Computed values

BaCuSn (space group No. 12); r2SCAN (remark: metallic, and in good metals electrons carry most of the heat); K/μ 2.43; longitudinal elastic wave velocity (vl) 3.11 km/s; transverse speed of sound 1.60 km/s; mean acoustic wave velocity 1.80 km/s; θ_Debye 172 K; minimum phonon thermal conductivity 0.36 W/(m K)
AuInSe2 (space group No. 113); r2SCAN+rVV10; K/μ 2.86; longitudinal elastic wave velocity (vl) 2.49 km/s; transverse speed of sound 1.22 km/s; mean acoustic wave velocity 1.37 km/s; θ_Debye 136 K; minimum phonon thermal conductivity 0.31 W/(m K)
ScTi2Ni9 (space group No. 123); r2SCAN (remark: metallic, and in good metals electrons carry most of the heat); K/μ 2.10; longitudinal elastic wave velocity (vl) 6.33 km/s; transverse speed of sound 3.42 km/s; mean acoustic wave velocity 3.81 km/s; θ_Debye 500 K; minimum phonon thermal conductivity 1.4 W/(m K)
Ti3SnCN (space group No. 164); r2SCAN (remark: metallic, and in good metals electrons carry most of the heat); K/μ 1.62; longitudinal elastic wave velocity (vl) 7.18 km/s; transverse speed of sound 4.18 km/s; mean acoustic wave velocity 4.64 km/s; θ_Debye 588 K; minimum phonon thermal conductivity 1.6 W/(m K)
PdAuZn2 (space group P4/mmm); r2SCAN (remark: metallic, and in good metals electrons carry most of the heat); K/μ 5.38; longitudinal elastic wave velocity (vl) 3.89 km/s; transverse speed of sound 1.50 km/s; mean acoustic wave velocity 1.70 km/s; θ_Debye 207 K; minimum phonon thermal conductivity 0.64 W/(m K)
KCa(NH2)3 (space group No. 14); r2SCAN; K/μ 1.73; longitudinal elastic wave velocity (vl) 4.29 km/s; transverse speed of sound 2.45 km/s; mean acoustic wave velocity 2.72 km/s; θ_Debye 365 K; minimum phonon thermal conductivity 1.0 W/(m K)
Th(HSO4)2(SO4) (space group P-1); r2SCAN; K/μ 1.91; longitudinal elastic wave velocity (vl) 4.47 km/s; transverse speed of sound 2.48 km/s; mean acoustic wave velocity 2.76 km/s; θ_Debye 353 K; minimum phonon thermal conductivity 0.97 W/(m K)
PbTiO3 (space group No. 13); r2SCAN; K/μ 1.90; longitudinal elastic wave velocity (vl) 3.73 km/s; transverse speed of sound 2.07 km/s; mean acoustic wave velocity 2.31 km/s; θ_Debye 267 K; minimum phonon thermal conductivity 0.66 W/(m K); vs observed: PbTiO3 (P4mm): Debye temperature = 337 K (polycrystal, calorimetric, specific heat)